Simulation summary

A neutral Mo-on-Se antisite (next to 2 Mo and 1 W) in a sheet of WMoVSe6 (27-atom cell, from the pure elements) was studied in r²SCAN (remark: doubtful), where its defect formation energy equals 4.15 eV.
Within GGA-PBEsol, monoclinic MnCo2Bi3S6 in C2/m is found to have a ΔE_f of -0.43 eV atom⁻¹.
hexagonal Ag3Te (0001) in P6_3/mmc (t_film = 7.1 Å) was studied in PET-MAD-S 1.6 (machine-learned potential), where its surface energy equals 0.60 J/m^2.
Within GGA-PBEsol, I_Se in a sheet of Sn2S3Se (sublattice concentration 1/6) (remark: doubtful) is found to have an energy of substitution of -0.07 eV.
monoclinic lanthanum niobate in P2/c was studied in HSE, where its calculated minimum direct band gap equals 5.302 eV. Experimentally, LaNbO4 (monoclinic fergusonite, C2/c) has a band gap of 4.35 eV (powder, UV-vis diffuse reflectance).
Within PET-OMat-S (machine-learned potential), orthorhombic Rb5ClI4 (0 1 0) in Immm (t_film = 10.8 Å) is found to have a surface energy of 0.07 J/m^2.
Within optPBE-vdW, a neutral Se vacancy (site 1 of 3) in Ti2Mo2S5Se3 in P3m1 (36-atom cell) is found to have a density of states within about 0.4 eV of the Fermi energy of 0.366 states/eV per atom.
Within HSE, O_i (q = 0) in monoclinic PdNb2S2Se4 in C2/m (27-atom simulation cell) is found to have a density of states within about 0.4 eV of the Fermi energy of 0.133 states/eV per atom.
triclinic Sc4Ta2B3C in P1 was studied in PET-OMat-S (machine-learned potential), where its elastic Debye temperature θ_D equals 435.3 K.
tetragonal YRh4Ge2 (0 0 1) in P4_2/mnm (t_film = 7.7 Å) was studied in HSE, where its density of states within about 0.2 eV of the Fermi energy equals 0.618 states/eV per atom.
monoclinic Sr3PdCu (0 1 0) in P2_1/m (t_film = 8.3 Å) was studied in r2SCAN+rVV10, where its density of states within about 0.2 eV of the Fermi energy equals 0.581 states/eV per atom.
monoclinic InGaS2 in P2_1/m was studied in GGA-PBEsol (remark: without LO-TO splitting), where its highest optical phonon frequency at Γ equals 414 cm-1.
orthorhombic Cu4In4Se5S3 in Imm2 was studied in GGA-PBEsol, where its reflectivity R(λ = 589 nm) equals 28.64 %, its refractive index at 589 nm equals 2.961, its imaginary part of the refractive index at 589 nm equals 0.953, its refractive index at 193 nm equals 1.915 and its imaginary part of the refractive index at 193 nm equals 1.787.
Within HSE, V_Hf (q = 0) in rhombohedral Ti2Al2Hf2C5 in R-3m (33-site supercell, all Δμ = 0 relative to the elemental phases) (remark: doubtful: it includes the strain energy of another functional's geometry) is found to have a defect formation energy of 6.89 eV.
V_Re (q = 0) (site 3 of 4) in trigonal Sc3URe8 in P3m1 (36-atom simulation cell) was studied in GGA-PBEsol, where its average nearest-neighbor outward relaxation at the defect site equals -0.051 Å and its max. displacement of host atoms equals 0.211 Å.
Within LDA, hexagonal La3CoAl3Si2 in P-62m is found to have a density of states within about 0.2 eV of the Fermi energy of 0.414 states/eV per atom.